DFT results

Within r2SCAN meta-GGA, Sr4In3Ge4 [No. 12] is found to have a V/N of 27.3 Å^3/atom.

Lu7Y2Cu6 [No. 139] was studied in r2SCAN meta-GGA, where its V/N equals 21.5 Å^3/atom.

Within r2SCAN meta-GGA, Co2UO6 [No. 136] (no spin) is found to have a V/N of 10.5 Å^3/atom.

Within r2SCAN meta-GGA, KNa2PO4 [No. 121] is found to have a V/N of 13.8 Å^3/atom.

NaUO3F [R3m] was studied in r2SCAN+rVV10, where its V/N equals 13.2 Å^3/atom.

Within DFT (PBEsol), La6IrIn2 [P-62m] is found to have a V/N of 29.8 Å^3/atom.

ThWB4 [No. 65] was studied in r2SCAN meta-GGA, where its V/N equals 11.4 Å^3/atom.

Tl2Pd3AuSe6 [No. 164] was studied in r2SCAN+rVV10, where its V/N equals 22.6 Å^3/atom.

K3AsSeS3 [R3c] was studied in r2SCAN meta-GGA, where its V/N equals 29.4 Å^3/atom.

Tl2U2O7 [No. 12] was studied in r2SCAN meta-GGA, where its V/N equals 18.2 Å^3/atom.

Within r2SCAN meta-GGA, Li12RaHg [Fm-3c] is found to have a V/N of 24.6 Å^3/atom.

Within r2SCAN meta-GGA, zinc-blende ruthenium monocarbide is found to have a V/N of 11.6 Å^3/atom.

Within r2SCAN meta-GGA, BaLaOs2N4 [No. 139] is found to have a V/N of 15.2 Å^3/atom.

CaAg2 [P63/mmc] was studied in r2SCAN meta-GGA, where its V/N equals 22.0 Å^3/atom. In the lab, CaAg2 (Imma) shows a volume of 23.05 Å³/atom (diffraction).

PdPtS2 [No. 84] was studied in r2SCAN meta-GGA, where its V/N equals 17.3 Å^3/atom.

SrHgO2 [No. 166] was studied in r2SCAN meta-GGA, where its V/N equals 20.2 Å^3/atom. When SrHgO2 (P3221) is measured, the volume is 20.14 Å³/atom (diffraction).